compound; symmetry; case; experiment; functional; calculated smallest direct gap [eV]
MgZn2S2Se; P3m1; +3% biaxial strain parallel to (0001); -; DFT-PBE; 1.531
rock-salt magnesium oxide; -; at a pressure of 9 GPa; MgO (Fm-3m) at ambient pressure: band gap = 7.8 eV (direct); DFT-r2SCAN; 6.232
Ga2SiO5; Pnma; -; -; DFT (LDA); 3.120
In4Se3S; P3m1; -; -; GW (G₀W₀@PBE); 1.063
HZO; P21/m; -; -; DFT-PBE; 4.436
platinum diselenide; -; 2D sheet, ΔL/L_0 = +2.4% along the in-plane direction orthogonal to a shortest lattice vector, other dimensions clamped; -; DFT-PBEsol; 1.395
SnGeS2Se2; -; 2D sheet; -; WC; 0.349
palladium selenate; C2/c; -; -; HSE06@PBE; 3.258
orthorhombic perovskite barium titanate; -; -; BaTiO3 (P4mm): smallest direct gap = 3.05 eV (298 K, optical absorption); GW (G₀W₀@PBEsol); 4.114
CdZnS2; P3m1; -; -; HSE06@PBE; 2.434
CsGaF4; I-4m2; -; -; GW (G₀W₀@PBE); 9.649
vanadium oxytrifluoride; Pnc2; -0.75% biaxial strain parallel to (100); -; DFT-PBE; 2.200
alpha-cristobalite silica; -; -; SiO2 (P42/mnm): optical gap = 8.75 eV (single crystal, 290 K, optical absorption threshold); DFT-PBEsol; 5.939
CaIn2Se4; I-42m; -; -; DFT-PBE; 1.132
Al6PAs5; Pm; -; -; HSE06@PBE; 2.085
rock-salt sodium chloride; -; uniaxially strained by +3% along [111], zero transverse strain; unstrained NaCl (Fm-3m): band gap = 9.0 eV; HSE06@PBE; 6.326